β′-MoO3 by AM05+U → computed width of the largest electronic gap close to E_F 1.827 eV, computed energy separation between the highest filled and lowest empty states 1.827 eV; vs experiment: MoO3 (Pnma): band gap 2.8 eV (powder, diffuse reflectance)
Mg2CdZnS4 (space group I-42m), Ga-for-Cd substitution, substituted fraction x = 1/4 by r2SCAN+D3(BJ)-ATM → computed width of the largest electronic gap close to E_F 2.361 eV, computed energy separation between the highest filled and lowest empty states 0.000 eV